Computed values

Crystal  Symmetry  Case  Theory  Remark  Result  lab value
Nb4GaB  P4/mcc  (101) surface  r²SCAN  -  E$_{vac}$ − E$_{F}$ 3.72 eV  -
LaCu$_{2}$Al$_{5}$  Immm, orthorhombic  -  r²SCAN  -  magnetic moment per atom 0.00 μB per atom  -
La$_{16}$Ni$_{7}$MnIr$_{8}$O$_{48}$  P-1, triclinic  -  r2SCAN+U  the magnetic order is undecided  highest magnetic moment on any atom 3.81 μB; spontaneous magnetization 0.08 T; energy of the lowest non-ferromagnetic order relative to the ferromagnetic state -17 meV per magnetic atom  -
BiIn$_{28}$Ga$_{3}$O$_{48}$  P-1, triclinic  spin polarization neglected  r²SCAN  -  mass density 7.09 g/cm3; atomisation energy per atom 4.51 eV/atom  -
Nb$_{2}$CBi$_{2}$  R-3m, rhombohedral  -  r2SCAN+D4  -  formation energy from the elements -0.33 eV/atom  -
CsK(ClO$_{4}$)$_{2}$  R-3m, rhombohedral  -  r²SCAN  -  formation energy from the elements -0.72 eV/atom  -
BaCa$_{2}$(AsO$_{4}$)$_{2}$  C2/c, monoclinic  spin polarization neglected  r2SCAN+rVV10  -  calculated energy band gap 4.62 eV  -
TmAlO3  Pnma  -  r²SCAN  -  mass density 8.18 g/cm3; energy above the convex hull of competing phases 0 meV atom⁻¹  -
Zn$_{8}$CrTa$_{7}$O$_{28}$  P1, triclinic  -  HSE  -  calculated energy band gap 2.77 eV  -
Eu$_{2}$PdGe  Amm2, orthorhombic  -  r2SCAN+rVV10  -  elongation of the equilibrium morphology 1.03; Wulff shape flatness 1.22; Wulff area ratio A$_{hkl}$/A$_{total}$ for the dominant form 33 %; mean specific surface energy of the Wulff polyhedron 0.911 J/m2; formation energy of a 5-nanometer particle -0.556 eV/atom; Wulff crystal sphericity 0.92  -
CaCuSn$_{3}$  I4mm, tetragonal  -  r²SCAN  -  volume 25.1 Å³/atom  -
Y$_{2}$Ni$_{2}$In(110) slab  P4/mbm, tetragonal  spin polarization neglected  r²SCAN  -  γ$_{surf}$ 1.37 J/m2  -
Sr$_{2}$Mg$_{16}$Ga  R3m, rhombohedral  -  r²SCAN  -  volume 25.2 Å³/atom  -
RuZn$_{6}$(210) slab  Fm-3m, cubic  -  r²SCAN  -  γ$_{surf}$ 1.36 J/m2  -
potassium bismuth disulfide  R-3m, rhombohedral  neutral Bi vacancy defect (VBi), Bi-rich conditions  r2SCAN+rVV10  -  defect formation enthalpy ΔH$_{f}$ 4.01 eV  -
MgCdGe$_{2}$As$_{4}$  I-4, tetragonal  -  HSE  -  calculated energy band gap 1.11 eV  -
NaTaO3  C2/m  -  r2SCAN+rVV10  -  mass density 6.11 g/cm3; energy above the convex hull of competing phases 82 meV atom⁻¹; atomisation energy per atom 6.44 eV/atom  NaTaO3 (Pnma): density 7.127 g/cm³ (single crystal)
SnIrSe(001) slab  P2$_{1}$/c, monoclinic  -  r²SCAN  -  E$_{vac}$ − E$_{F}$ 4.81 eV  -
CaBi2O4  C2/m  -  HSE  -  magnetic moment per atom 0.00 μB per atom  -
CuHgInTe3  C2221  carriers: holes  HSE  -  minimum effective mass of holes over all directions at the HSE06 level 0.43 m_0; m$_{h}$* in the heaviest direction (HSE06) 0.47 m_0; assured hole density-of-states effective mass (HSE06) 0.37 m_0; N$_{v}$*K* for holes (HSE06) 0.8; assured p-type complexity factor at the HSE06 level 0.8; minimum vertical separation between the two highest valence bands near the VBM (HSE06) 0.05 eV  -
Ba3Sb4  Fdd2  (101) surface  r2SCAN+rVV10  -  γ$_{surf}$ 0.52 J/m2  -
PaOs  Cmcm  -  r²SCAN  -  volume 21.1 Å³/atom  -
hexagonal Ge6Mn6Y  P6/mmm, #191  -  r²SCAN  -  formation energy from the elements -0.28 eV/atom  -
beta-LiAsSe$_{2}$  -  -  HSE  -  calculated energy band gap 1.28 eV  band gap 1.06 eV (powder)